Simulation summary

LuPt2 (#74) | DFT-r2SCAN | calculated electronic band gap 0.00 eV
HfLaNS2 (#62) | DFT-HSE06 | calculated electronic band gap 1.56 eV
mercuric iodide (HgI2) (#122) | DFT-HSE06 | calculated electronic band gap 2.35 eV [observed: HgI2 (red tetragonal, P42/nmc): band gap 2.1 eV (300 K)]
hexagonal lithium iodate | G0W0 with spin-orbit coupling | calculated electronic band gap 6.22 eV [observed: band gap 4.37 eV (298 K)]
AgTcZr2 (#225) | DFT-PBE | calculated electronic band gap 0.00 eV
tellurium diiodide (TeI2) (#12) | DFT-HSE06 | calculated electronic band gap 0.77 eV
cubic yttrium oxyfluoride (#216) | DFT-HSE06 | calculated electronic band gap 7.55 eV [observed: YOF (R-3m): band gap 7.2 eV (powder)]
AuCu3Se4Ti (#215) | DFT-HSE06 | calculated electronic band gap 1.90 eV
K2NaInP2 (Ibam) | DFT-HSE06 | calculated electronic band gap 1.89 eV
Cs3CuPdS4 (#36), spin polarisation off | DFT-r2SCAN | calculated electronic band gap 0.55 eV
AgCuI4Tl2 (#121) | DFT-HSE06 | calculated electronic band gap 1.80 eV
zircon-type cerium(IV) silicate | DFT-HSE06 | calculated electronic band gap 3.24 eV
Cl3H4NSn (#62) | DFT-HSE06 | calculated electronic band gap 3.95 eV
O7Sb2W (#7) | DFT-HSE06 | calculated electronic band gap 2.63 eV
germanane (germanium monohydride) (#164) | r2SCAN+rVV10 | calculated electronic band gap 1.30 eV
Cr3Mn2ZnSi9 (C2) | DD-r2SCANH with spin-orbit coupling | calculated electronic band gap 0.55 eV
GeO6ThTi (#8) | DFT-HSE06 | calculated electronic band gap 5.01 eV
sulvanite-type copper tantalum sulfide (#215) | DFT-HSE06 | calculated electronic band gap 2.93 eV [observed: optical gap 2.7 eV (at an unstated temperature, by optical absorption)]
O11SrTa4 (#182) | DFT-HSE06 | calculated electronic band gap 5.13 eV
RbAgTe (P4/nmm) | HSE06+D3 | calculated electronic band gap 1.73 eV
Cu2La2O2SSe (#99) | DFT-HSE06 | calculated electronic band gap 2.82 eV
H6Na2NiTi (#123) | r2SCAN+rVV10 | calculated electronic band gap 0.00 eV
CsMgSb (#194) | DD-RSH-CAM with spin-orbit coupling | calculated electronic band gap 1.60 eV
NaAgIn4Pb (P4/mmm) | DFT-r2SCAN | calculated electronic band gap 0.00 eV